First-principles data

Crystal & Symmetry & Case & Method & Remark & Result & experimental value \\
\hline
BaCaSn$_{2}$O$_{6}$ & Pm & - & SevenNet-l3i5 (machine-learned potential) & without LO-TO splitting & highest Γ-point phonon frequency 709 1/cm & - \\
Sr$_{2}$ZrTiO$_{6}$ & I4/m & - & SevenNet-l3i5 (machine-learned potential) & - & mean atomic volume 13.3 Å³/atom & - \\
Ba$_{4}$Y$_{2}$ScInSe$_{10}$ & Cm & - & optB88-vdW & - & hole conductivity effective mass (directional harmonic mean) 0.489 mₑ & - \\
AgAlSeS & I2$_{1}$2$_{1}$2$_{1}$ & - & r²SCAN & - & calculated energy band gap 2.10 eV & - \\
Hf3Al3C5 & P63/mmc & +1% biaxial strain in the (0001) plane, other dimensions held & PBEsol & - & average DOS within approximately ±0.4 eV of the Fermi level 0.085 states/eV per atom; elastic strain energy 4.083 meV/atom; average in-plane stress (σ$_{xx}$ + σ$_{yy}$)/2 (tensile > 0) 5.426 GPa & - \\
manganese bromide & - & nanosheet, biaxial in-plane strain ε = +1% & PBE & - & largest on-site spin moment 4.447 μ_B; elastic strain energy 1.097 meV/atom; mean in-plane 2D stress (positive = tensile) 0.394 N/m & - \\
β-GaAlO3 & C2/m & +1.5% uniaxial strain along [010] & PBE & - & hole conductivity effective mass (directional harmonic mean) 4.726 mₑ; elastic strain energy 1.908 meV/atom; uniaxial tensile stress (negative in compression) 4.066 GPa & - \\
Zn$_{2}$C & Pnnm & - & PET-MAD-S 1.6 (machine-learned potential) & without LO-TO splitting & highest Γ-point phonon frequency 598 1/cm & - \\
Al$_{3}$InAs$_{4}$ & P-43m & - & PBE+D3 & without LO-TO splitting & highest Γ-point phonon frequency 358 1/cm & - \\
Bi$_{3}$TeSe$_{2}$ & P-3m1 & - & PET-OMat-S+D3(BJ) (machine-learned potential) & - & bulk modulus B 39 GPa & - \\
LiPd$_{2}$As & Fm-3m & - & PET-OMAD-S (machine-learned potential) & - & lowest optical phonon frequency at Γ (imaginary shown as negative) 99.26 1/cm & - \\
In$_{2}$Sc$_{3}$Al$_{3}$N$_{8}$ & Pm & fixed In$_{2}$Ga$_{3}$Al$_{3}$N$_{8}$ cell & PBE & - & ⟨d$_{NN}$⟩ 1.943 Å; average Sc-site bond length (4 nearest neighbors) 2.054 Å & - \\
CdPd & Pm-3m & - & LDA & - & mean atomic volume 16.0 Å³/atom & CdPd (P4/mmm): volume = 16.64 Å³/atom (diffraction) \\
MnBi$_{2}$P$_{2}$I$_{2}$ & R-3m & (0001) plane strained biaxially by -1.5% & LDA & - & net magnetic moment μ 0.65 Bohr magnetons per atom & - \\
PdFe & Pm-3m & fixed CoFe cell & MS2 & - & net magnetic moment μ 1.64 Bohr magnetons per atom & unstrained Fe0.5Pd0.5 (alloy, Fm-3m): saturation moment per atom = 1.586 μB \\
ReAl$_{6}$ & Cmcm & under uniaxial strain of +2.4% in the [100] direction & TPSS & - & average DOS within approximately ±0.4 eV of the Fermi level 0.244 states/eV per atom & - \\